In the lab, MnB2 (P6/mmm) shows a formation enthalpy of -94.1 kJ/mol (hexagonal, 298.15 K). When AlB2-type MnB2 (P6/mmm) is calculated with vdW-DF-cx, the energy of formation is -0.33 eV/atom.
When B3 beryllium telluride is calculated with r²SCANh, the energy of formation is -0.50 eV/atom.
In experiments on ScF3 (Pm-3m), the formation enthalpy is -389.4 kcal/mol (298 K). When cubic scandium fluoride is calculated with optB86b-vdW, the energy of formation is -4.08 eV/atom.
When the europium iridium silicide EuIr₂Si₂ (I4/mmm) is calculated with PBE0, the energy of formation is -1.06 eV/atom.
When the sodium cadmium tin sulfide Na₂CdSnS₄ (C2) is calculated with PBE0, the energy of formation is -0.91 eV/atom.
As measured, Ag2Te (P21/c) has a formation enthalpy of -36 kJ/mol (298.15 K). When β-silver telluride is calculated with r²SCAN+rVV10, the energy of formation is -0.08 eV/atom.
We ran optB86b-vdW on Rb(H2SeO3)(HSeO3) (P212121) and found that its energy of formation is -1.11 eV/atom.
We ran r²SCAN0 on CaSiN₂ (calcium silicon nitride) (Pbca) and found that its energy of formation is -1.46 eV/atom.
We ran r²SCAN, corrected for spin-orbit coupling on Ta₂AlC MAX phase (P6₃/mmc) and found that its energy of formation is -0.60 eV/atom.
We ran LDA on hexagonal InGaO₃ and found that its energy of formation is -2.04 eV/atom.
When perovskite KNiF3 (Pm-3m) is calculated with r²SCAN+D4, the energy of formation is -2.65 eV/atom.
We ran BLYP on In₄Se₃ (tetraindium triselenide) (Pnnm) (remark: it relaxed far from the starting structure) and found that its energy of formation is -0.50 eV/atom.
When CdS (F-43m) is measured, the formation enthalpy is -148 kJ/mol, or -0.765 eV per atom (give or take 0.022, at 298 K, by oxide melt solution calorimetry). When zinc-blende CdS (F-43m) is calculated with B3LYP, the energy of formation is -0.83 eV/atom.
When L12 LuPt3 (Pm-3m) is calculated with r2SCAN, the energy of formation is -1.12 eV/atom.
When TiB2 (P6/mmm) is measured, the formation enthalpy is -70 kcal/mol (298 K). When AlB2-type TiB2 (P6/mmm) is calculated with LDA, the energy of formation is -1.14 eV/atom.
Experiment gives PdTe2 (P-3m1) a formation enthalpy of -75.75 kJ/mol (298.15 K, solution calorimetry). When 1T-palladium ditelluride is calculated with PBE0, the energy of formation is -0.37 eV/atom.
In experiments on TiAg (P4/nmm), the formation enthalpy is -3.199 kJ/mol, or -0.01658 eV/atom (powder, direct synthesis calorimetry). When B11 TiAg (P4/nmm) is calculated with PBE+D3, the energy of formation is -0.07 eV/atom.
We ran revPBE on Mn4Nb2O9 (P-3c1) and found that its energy of formation is -1.90 eV/atom.
Experiment gives Cd3P2 (P42/nmc) a formation enthalpy of -113 kJ/mol (298 K). When α-Cd3P2 (P42/nmc) is calculated with HSE06+D3, the energy of formation is -0.06 eV/atom.
When Ba3NiTa2O9 (P-3m1) is calculated with revPBE, the energy of formation is -2.55 eV/atom.
When the ytterbium silver germanide YbAgGe (P6̄2m) is calculated with optB86b-vdW, the energy of formation is -0.54 eV/atom.
We ran HSE06 on BaSrTi₂O₆ (BST50) (Fm3̄m) and found that its energy of formation is -3.24 eV/atom.
When SbSBr (antimony sulfobromide) (Pnma) is calculated with r²SCAN0, the energy of formation is -0.50 eV/atom.
When CrF3 (R-3c) is measured, the formation enthalpy is -1173 kJ/mol (298 K). We ran MS2 on CrF₃ (chromium(III) fluoride) (R3̄c) and found that its energy of formation is -2.87 eV/atom.
We ran rev-vdW-DF2 on YSi2 (P6/mmm) and found that its energy of formation is -0.55 eV/atom.
We ran rev-vdW-DF2 on the Sc-Cu compound ScCu₂ (I4/mmm) and found that its energy of formation is -0.29 eV/atom.
We ran r²SCANh on Ba5Nb4O15 (P-3m1) and found that its energy of formation is -3.22 eV/atom.
Measurements on AgIO3 (Pca21) find a formation enthalpy of -42.02 kcal/mol (298 K). We ran BEEF-vdW on AgIO₃ (silver iodate) (Pca2₁) (remark: it relaxed far from the starting structure) and found that its energy of formation is -0.30 eV/atom.
We ran MS2 on LiZnP (lithium zinc phosphide) (F4̄3m) and found that its energy of formation is -0.54 eV/atom.
In experiments on CoTiO3 (R-3), the formation enthalpy is -1208 kJ/mol, or -2.503 eV/atom (298 K, Kubaschewski's thermochemical tables). We ran LAK on ilmenite cobalt titanate and found that its energy of formation is -2.56 eV/atom.
We ran PBE on trirutile zinc antimonate and found that its energy of formation is -1.36 eV/atom.
We ran HSE06 on the sodium barium copper sulfide NaBa₂Cu₃S₅ (C2/m) and found that its energy of formation is -1.18 eV/atom.